mercury(II) sulfide (Pmn21); CHGNet 0.3.0 (machine-learned potential); atomic volume: 26.7 Å3/atom [experiment: HgS (F-43m): volume = 25.05 Å³/atom (diffraction)]
Ta-Ir-Al compound Ta2IrAl3 (P63/mmc), (10-10) face, 13.3 Å thick film; HSEsol+SOC; DOS near E_F (about ±0.2 eV): 0.365 states/eV per atom
AgCuHgGeSe4 (I-4), neutral vacancy on the selenium sublattice (V(Se)), relative to the pure elements, supercell of 32 atoms; DFT-HSE06 (remark: doubtful: it includes the strain energy of another functional's geometry); formation energy E_f: 1.58 eV
1T-titanium(IV) selenide, magnesium incorporated on the titanium sublattice (Mg(Ti)), 1 of 9 replaced; vdW-DF2; DOS near E_F (about ±0.4 eV): 0.297 states/eV per atom
Ruddlesden-Popper Sr3Fe2O7, nitrogen incorporated on the oxygen sublattice (N(O)) (site 1 of 3), 1 of 28 replaced; r2SCAN+rVV10; DOS near E_F (about ±0.4 eV): 0.179 states/eV per atom; spin polarization near the Fermi level: 14.78 %; net spin magnetisation per cell: 30.36 Bohr magnetons; largest atomic spin magnetic moment: 3.299 Bohr magnetons
Mg-La-Co compound MgLa2Co2 (P4/mbm), (101) face, 8.7 Å thick film; HSEsol+SOC; electron work function: 2.40 eV
mullite-type Bi2Fe4O9; r2SCAN+rVV10 (remark: not the ground state); largest atomic spin magnetic moment: 4.079 Bohr magnetons [experiment: ordered moment = 3.52 μB (single crystal, for Fe, 15 K, single-crystal neutron diffraction)]
InGaSe2 (R3m), Cd substituting for Ga (site 1 of 2), 1 in 8; r2SCAN+D3(BJ); ΔE_sub: 0.91 eV
zirconium tungsten oxide (ZrWO4) (I41/amd), (110) face, 5.2 Å thick film; DFT-r2SCAN; DOS near E_F (about ±0.2 eV): 0.221 states/eV per atom
clinopyroxene magnesium metagermanate, silicon incorporated on the germanium sublattice (Si(Ge)), 1 of 8 replaced; MACE-MPA-0 (machine-learned potential); ΔE_sub: -3.22 eV
TiNbSi (P-62m), (10-10) surface, 11.7 Å film; DFT-HSE06; calculated band gap E_g: 0.00 eV
Nb2Si25C27 (I-4m2), middle impurity pair; DFT-r2SCAN; binding energy E_b of the defect pair (negative for attraction): -0.172 eV
Ti-Co-Pt-Al compound TiCoPtAl (I-4m2), neutral vacancy on the platinum sublattice (V(Pt)), relative to the pure elements, supercell of 32 atoms; LAK (remark: doubtful: it includes the strain energy of another functional's geometry); formation energy E_f: 2.86 eV
Mo-Co compound MoCo3 (I4/mmm), neutral vacancy on the molybdenum sublattice (V(Mo)), cell size N_atoms = 32; DFT-r2SCAN; DOS near E_F (about ±0.4 eV): 0.914 states/eV per atom; spin polarization near the Fermi level: -37.13 %; net spin magnetisation per cell: 25.58 Bohr magnetons; largest atomic spin magnetic moment: 1.760 Bohr magnetons
Sc-Zr-Ni-Sn compound ScZr4Ni5Sn5 (R3m), neutral zirconium on the tin site (Zr(Sn)) (site 3 of 5), cell size N_atoms = 45; DFT-PBEsol (remark: doubtful: the average over energy may be far from the value at the Fermi level itself, and can even change the other way); DOS near E_F (about ±0.4 eV): 0.448 states/eV per atom
SnSi4C3Ge2 (Imm2), 2D sheet, 1 monolayer; rev-vdW-DF2; formation enthalpy: 0.25 eV per atom
GeBi2Se4 (R-3m), biaxially strained by +0.8% in the ordered crystal's own (0001) plane; BEEF-vdW; DOS near E_F (about ±0.4 eV): 0.464 states/eV per atom
SrZnC2O6 (R-3); r2SCAN+D3(BJ)-ATM; ⟨ε_∞⟩: 2.852; polarization-averaged long-wavelength refractive index: 1.689
copper silver zinc bromide (CuAgZnBr4) (P222); DFT (LDA) (remark: doubtful: it includes the strain energy of another functional's geometry); ΔH_mix relative to Cu2ZnBr4 (P-42m) and Ag2ZnBr4 (P-42m): 4.326 meV/atom
Ta-Al compound Ta3Al (Pm-3n), zirconium incorporated on the tantalum sublattice (Zr(Ta)), 1 of 24 replaced; DFT-HSE06; DOS near E_F (about ±0.4 eV): 0.943 states/eV per atom
LaHBr2 (P63/mmc), neutral vacancy on the lanthanum sublattice (V(La)), cell size N_atoms = 32; rev-vdW-DF2; net spin magnetisation per cell: 1.001 Bohr magnetons; largest atomic spin magnetic moment: 0.208 Bohr magnetons
lithium silver chloride (LiAgCl2) (I-42d); DFT-r2SCAN; unit-cell edge length a: 5.792 Å; c: 11.07 Å
Ir-Co compound IrCo2 (P-6m2); DFT-r2SCAN (remark: not the ground state; doubtful); incompressibility: 261 GPa
Hf10PtSb5 (C2), neutral Sb vacancy (next to 10 Hf), 32-atom cell; DFT-HSE06; DOS near E_F (about ±0.4 eV): 0.549 states/eV per atom
Ba4PtPd2 (I-42d), Al substituting for Pt, 1 in 4; DFT-PBEsol; DOS near E_F (about ±0.4 eV): 0.540 states/eV per atom
Rh-Pt compound Rh5Pt7 (C2/m), iridium incorporated on the platinum sublattice (Ir(Pt)) (next to 6 Pt and 6 Rh), 1 of 21 replaced; DFT-r2SCAN; ΔE_sub: 0.09 eV
Li2SrAsH (Cmcm), neutral H vacancy, 40-atom cell; DFT-r2SCAN; net spin magnetisation per cell: 1 Bohr magnetons; largest atomic spin magnetic moment: 0.055 Bohr magnetons
scandium vanadium boride (ScV2B6) (P6/mmm), (10-10) face, 9.1 Å thick film; HSEsol; electron work function: 5.53 eV
SrCuO6I (P312), neutral I interstitial, 27-atom cell; r2SCAN+D3(BJ)-ATM; net spin magnetisation per cell: 3 Bohr magnetons; largest atomic spin magnetic moment: 0.682 Bohr magnetons
zinc indium selenide (P-42m), phosphorus incorporated on the selenium sublattice (P(Se)), 1 of 16 replaced; DFT-r2SCAN; unit-cell edge length a: 5.800 Å; c: 5.707 Å; average distance from the impurity site to the 3 nearest atoms: 2.469 Å; ΔV_atom/V_atom: 0.064 %
2H-YCuO2 (P63/mmc), (11-20) surface, 5.3 Å film; DFT-HSE06; calculated band gap E_g: 3.10 eV [experiment: bulk YCuO2 (phase not stated): optical gap = 3.5 eV]
Ag2HgSnS3Te (Cm), (010) face, 12.3 Å thick film; DFT-HSE06; average nearest-neighbor distance: 2.480 Å; geometric slab thickness excluding atomic radii: 12.31 Å; shortest interatomic distance d_min: 2.341 Å